DFT results

| Compound | Space group | observed | Theory | Result |
|---|---|---|---|---|
| ordered Hg0.4Cd0.6Se | No. 156 | - | r2SCAN+rVV10 | heat of formation -0.5 eV atom⁻¹ |
| Li5AsO | No. 62 | - | DFT (r2SCAN) | crystal density 2.44 g cm⁻³; energy above the convex hull of competing phases 31 meV per atom; crystal binding energy relative to isolated atoms 3.23 eV atom⁻¹ |
| Zn3O2 (zinc oxide) | No. 36 | - | DFT (r2SCAN) | magnetization M 0.0 μB per atom |
| Ti2Si2O7 | No. 12 | - | hybrid DFT (HSE06) | heat of formation -3.0 eV atom⁻¹ |
| ZrSe3 (zirconium triselenide) | No. 11 | band gap 1.1 eV (single crystal, 295 K, optical absorption) | r2SCAN+rVV10 | computed energy gap 0.6 eV |
| guanajuatite (bismuth triselenide) | - | Bi2Se3 (rhombohedral, R-3m): band gap 0.3 eV (single crystal) | hybrid DFT (HSE06) | computed direct band gap 1.53 eV |
| GaGeF7 | No. 52 | - | r2SCAN+rVV10 | magnetization M 0.0 μB per atom |
| Cr2VO6 (chromium vanadium oxide) | No. 136 | - | r2SCAN+U | largest atomic magnetic moment 2.09 μ_B; saturation magnetization 0.67 T; magnitude of the spin polarisation P at the Fermi energy 100 %; energy gain of the FM state over the most stable alternative spin configuration 48 meV per magnetic atom |